Simulation summary

1. Y2RePt3Si4 (P-4m2): r2SCAN+rVV10 formation energy per atom -1.0 eV atom⁻¹
2. BaTiO3 (P3m1): GGA-PBEsol formation energy per atom -2.7 eV atom⁻¹ [expt.: BaTiO3 (P4mm): formation enthalpy = -1659.8 kJ/mol, or -3.4405 eV/atom (298 K)]
3. HfFeIr6 (Fm-3m): SevenNet-0 (machine-learned potential) (remark: not the ground state) formation energy per atom -0.4 eV atom⁻¹
4. ordered CdS0.5Se0.25Te0.25 (P3m1): DFT-LDA formation energy per atom -0.5 eV atom⁻¹
5. B2 ScRh: GGA-PBEsol formation energy per atom -1.0 eV atom⁻¹ [expt.: formation enthalpy = -189 kJ/mol (powder, direct synthesis calorimetry)]
6. C6H12N4O8Sn (P-1): r2SCAN+D3(BJ) formation energy per atom -0.3 eV atom⁻¹
7. Y2ZnIn (Amm2): AM05 (remark: doubtful: it includes the strain energy of another functional's geometry) formation energy per atom -0.4 eV atom⁻¹
8. PbZn4Se5 (I4/mmm): GGA-PBEsol formation energy per atom -0.3 eV atom⁻¹